DFT results

| Crystal | Space group | System | Functional | V/N [Å³/atom] | expt. |
|---|---|---|---|---|---|
| monoclinic NaYSi2O8H4 | P2_1 | - | r2SCAN+rVV10 | 9.4 | - |
| ZnCoW2O8 | P2 | - | r2SCAN+U | 11.1 | - |
| rhombohedral K2MgC2O6 | R-3m | without spin polarization | r²SCAN | 12.0 | - |
| orthorhombic CoVTaB5 | Cmcm | - | r²SCAN | 8.3 | - |
| tetragonal CdTlCl3 | P4/mmm | - | r2SCAN+rVV10 | 25.8 | CdTlCl3 (Pnma): volume 26.44 Å³/atom (diffraction) |
| orthorhombic Co6Y | Pnnm | - | r²SCAN | 13.4 | - |
| tetragonal TiCeSi | P4/nmm | - | GGA-PBE | 20.9 | - |
| hexagonal Na3As | P6_3/mmc | - | r2SCAN+rVV10 | 24.4 | volume 25.17 Å³/atom (diffraction) |